[PBEsol] trigonal BaSi₂ (112̄0), d_slab = 6.1 Å: mean distance to the nearest neighbour = 2.746 Å, distance between the film's outermost nuclei = 4.761 Å, shortest distance between two atoms = 2.375 Å
[LDA] zincblende HgSe (F4̄3m) (remark: doubtful): shear modulus (Hill average) = 12.16 GPa, Young's modulus (Hill average) = 34.08 GPa, elastic constant C11 = 64.84 GPa, elastic constant C12 = 53.99 GPa, elastic constant C44 = 20.68 GPa, Poisson's ratio (Hill average) = 0.401; vs lab value: shear modulus 14.8 GPa (isotropic average of measured elastic constants), C11 69 GPa (0 K, 10 MHz ultrasonic pulse-echo), C12 43.07 GPa (300 K, 10 MHz ultrasonic pulse-echo), C44 22.7 GPa (ultrasonic wave velocities), Poisson's ratio 0.361 (isotropic average of measured elastic constants)
[PBEsol] PtNiSi2 (P4mm), neutral Pt vacancy, 32-atom cell: density of states within about 0.4 eV of the Fermi level = 0.282 states/eV per atom
[HSE06@PBE] SnSiO₄ (Cmmm): computed band gap = 3.70 eV
[PBEsol] GaAlN2 (R-3m), neutral N interstitial, 32-atom cell, from the pure elements: defect formation energy = 3.88 eV
[PBEsol] Zn₂MgSe₃ (Imm2): energy of formation = -0.84 eV/atom
[r²SCAN+D3(BJ)-ATM] NbTaAl₂O₈ (Pnc2), neutral aluminum vacancy (V_Al) (site 2 of 2), calculated in a cell of 48 atoms: net spin moment of the cell = 3 μB, largest spin moment on one atom = 0.693 μB
[LDA] AlBaSi (P6̄m2) (remark: doubtful: it includes the strain energy of another functional's geometry): energy of formation = -0.42 eV/atom
[optB88-vdW] FeCrO₃ (R3̄), cadmium substituting for iron (Cd_Fe), 1 in every 8 substituted: net spin moment of the cell = 12 μB, largest spin moment on one atom = 3.750 μB
[vdW-DF2] LiF (Fm-3m), S substituting for F, 1 in 27: net spin moment of the cell = 1 μB, largest spin moment on one atom = 0.705 μB
[MACE-MPA-0 (machine-learned potential)] NiCoMg₄ (C222): shear modulus (Hill average) = 23.88 GPa, Young's modulus (Hill average) = 63.31 GPa, highest zone-centre vibration of the computed cell = 271.9 cm⁻¹, energy of mixing from Mg2Ni and Mg2Co in the P6222 structure = 13.41 meV/atom
[LDA] PtSrAs (112̄0) (P6₃/mmc), d_slab = 10.7 Å: density of states within about 0.4 eV of the Fermi level = 0.610 states/eV per atom
[r2SCAN] GeSi₃ (P3m1): lattice constant a = 3.883 Å, lattice constant c = 19.01 Å
[PBEsol] 2H-AlAuO₂, neutral interstitial hydrogen atom (Hᵢ), calculated in a cell of 32 atoms: largest shift of a host atom = 0.086 Å
[rev-vdW-DF2] ScGeBiTe₄ (R3m), atomically thin sheet, 2L (remark: doubtful): work function = 3.74 eV
[r2SCAN] LiZrNbCu (Pmm2), (010) surface, 10.9 Å film: work function = 3.92 eV
[PBEsol] FeNi, film, in (101) orientation,, ca. 10 Å thick, outermost iron exchanged for platinum (remark: doubtful: the result may have an error that comes from the set-up or the analysis): distance from a replaced site to the nearest atom of the rest of the film = 2.483 Å
[PBE] TiPtSi2 (Pmn21), (100) surface, 3.5 Å film (remark: doubtful: it includes the strain energy of another functional's geometry): surface energy = 1.60 J/m2
[revTPSS] rutile GeO2 (P42/mnm), (001) surface, 7.2 Å film (remark: doubtful: it includes the strain energy of another functional's geometry): surface energy = 2.22 J/m2
[SCAN] In (101̄0) (P6₃/mmc), d_slab = 14.5 Å (remark: doubtful: it includes the strain energy of another functional's geometry): surface energy = 0.27 J/m2; vs lab value: In (I4/mmm): mean surface energy 0.674 J/m² (high temperature, near melting point)
[PBEsol] CoMnVTi (P4mm): net moment = 0.19 μB/atom
[PBEsol] wurtzite InN (P63mc), Hg substituting for In, 1 in 18: substitution energy = 3.31 eV
[PBE] CuAgNa₂I₄ (P4̄2m): mean electron mass = 0.26 m_e
[PBE+D3(BJ)] Ta₂PdS₂Se₄ (Cm): lattice constant a = 12.12 Å, lattice constant b = 3.311 Å, lattice constant c = 10.09 Å, density = 7.670 g/cm³, mean distance to the nearest neighbour = 2.475 Å, β of the conventional cell = 114.9 °
[PET-OMAD-S (machine-learned potential)] Ru, neutral vacancy (V_Ru), 36-atom supercell, referenced to the pure elements: defect formation energy = 2.95 eV
[PBE+D3(BJ)] NbMo2SnS8 (P-6m2), neutral S-on-Mo antisite, 36-atom cell: density of states within about 0.4 eV of the Fermi level = 0.337 states/eV per atom
[PBEsol] CdO (110) (F4̄3m), d_slab = 5.5 Å: electron affinity = 4.77 eV
[PBE] ZnHgSeTe (Pmm2): lattice constant a = 4.333 Å, lattice constant b = 4.401 Å, lattice constant c = 6.255 Å
[PBEsol] L12 PtCu₃: density of states within about 0.4 eV of the Fermi level = 0.402 states/eV per atom
[HSE06@PBE] Sn₃N₄ (P31c): computed widest gap near the Fermi level = 1.415 eV, computed gap between filled and empty levels = 1.415 eV; vs lab value: Sn3N4 (γ, spinel, Fd-3m): band gap 1.55 eV
[PBE] Al4As3Sb (R3m), (11-20) surface, 10.4 Å film: surface energy = 0.60 J/m2
[PBEsol] ZrS (P4/nmm), (001) surface, 10.7 Å film: density of states within about 0.2 eV of the Fermi level = 0.575 states/eV per atom